Calculated properties

rhombohedral Zr3O (R32) by DFT (r2SCAN) → cell volume per atom 18.0 Å³/atom; vs measured: Zr3O (R-3c): volume = 17.83 Å³/atom (diffraction)
orthorhombic Co2CaSi3 (Cmcm) by r2SCAN+rVV10 → shear modulus G 79 GPa, Young's modulus 201 GPa
cubic GaY3N (Pm-3m) by DFT-PBEsol → shear modulus G 71 GPa, Young's modulus 171 GPa
Y4NS3 (I4/mmm) by DFT (r2SCAN) → K0 104 GPa
orthorhombic Zr4GeC2 (Cmcm) by DFT (r2SCAN) → cell volume per atom 16.4 Å³/atom
triclinic IrSn8Ga15O32 (P1), (010)-oriented surface by DFT (r2SCAN) (remark: may be polar) → surface energy γ 0.76 J/m2
rhombohedral AlGeSe (R-3m) by hybrid DFT (HSE06) → theoretical band gap 1.41 eV
La7Ag8IrO16 (R-3m) by B3LYP → density ρ 6.18 g/cc, energy relative to competing phases 72 meV/atom
cubic MgN2O6 (Pa-3) by hybrid DFT (HSE06) → theoretical minimum direct band gap 5.95 eV
Mg7Ga (P-6m2) by DFT (r2SCAN) → elongation of the Wulff shape 1, degree of flatness of the equilibrium particle shape 1.14, relative area of the most exposed facet family in the Wulff construction 44 %, average surface energy of the equilibrium crystal shape 0.65 J/m2, energy of formation for a particle 5 nanometres in size 0.088 eV per atom, equilibrium morphology sphericity 0.92
orthorhombic CrOF (Pmn21), (010)-oriented surface by r2SCAN+U+rVV10 → ionisation energy 6.38 eV
tetragonal ordered ZnSe0.5S0.5 (I-42d) by DFT (r2SCAN) → ion-clamped dielectric constant (r²SCAN) 5.91
Mg2HgS3 (Cmc21) by DFT (r2SCAN) → average electron effective mass 0.29 m0
triclinic AsTeS2 (P1) by DD-RSH-CAM with spin-orbit coupling → theoretical band gap 2.21 eV
orthorhombic PbPd2Ca2 (Fdd2), non-spin-polarized by DFT (r2SCAN) → density ρ 7.02 g/cc, E_coh per atom 3.74 eV per atom, density of states at the Fermi level 0.18 per eV per atom
orthorhombic ordered W0.5Mo0.5C (Pmm2) by DFT (r2SCAN) → shear modulus G 273 GPa, Young's modulus 663 GPa